Rb2AuAgS2 [C2/m]; HSE06; calculated band gap 2.49 eV
Ti3Ir [Cmcm]; HSE06; calculated band gap 0.00 eV; vs expt.: Ti3Ir (Pm-3n): band gap = 0 eV (a metal, no gap)
TaRu3Ge2 [P4/mmm]; PBEsol; volume 14.1 Å³ per atom
NbVO5 [Pmn21], under biaxial strain of +0.8% in the (001) plane; r2SCAN+rVV10; calculated smallest direct gap 2.383 eV